Calculated properties

In the lab, Co (Fm-3m) shows a density of 8.8 g/cm³ (fcc, 298 K) and a = 3.54 Å.
Task: estimate the DFT (PBEsol) result for fcc Co.
Answer: calculated density 9.447 g/cm3, average nearest-neighbor distance ⟨d_NN⟩ 2.447 angstrom, length of lattice vector a 3.460 angstrom and shortest Co nearest-neighbor distance 2.447 angstrom